Calculated properties

FeB-type LaSi / vdW-DF3-opt2 / lattice constant a: 8.422 Å / lattice constant b: 3.985 Å / lattice constant c: 6.005 Å; vs expt.: a = 8.38, b = 3.99, c = 6.02 Å (diffraction, on the paper's own axes)
YNiAl in P-62m / PET-OMat (a learned potential that was trained on PBE), at its own relaxed structure and not DFT's / volume: 18 Å³/atom
Rb(H2SeO3)(HSeO3) in P2_12_12_1 / HSE06+D3 / energy of formation: -1.1 eV/atom
tetragonal CsPb2Br5 in I4/mcm / SCAN / volume: 35 Å³/atom
gray As in R-3m / HSEsol (remark: it relaxed far from the starting structure) / volume: 27 Å³/atom; vs expt.: volume 21.30 Å³/atom (4 K, diffraction)
B2 HfRu / DFT-r2SCAN / lattice constant a: 3.229 Å; vs expt.: a = 3.233 Å (diffraction)
CaC2-type BaC2 / DFT-r2SCAN / energy of formation: -0.1 eV/atom; vs expt.: formation enthalpy -74.057 kJ/mol (298 K)
gamma′-Ni3Al in Pm-3m / r2SCANh / net moment: 0.3 μB/atom; vs expt.: saturation moment per atom 0.0563 μB (magnetization measurement)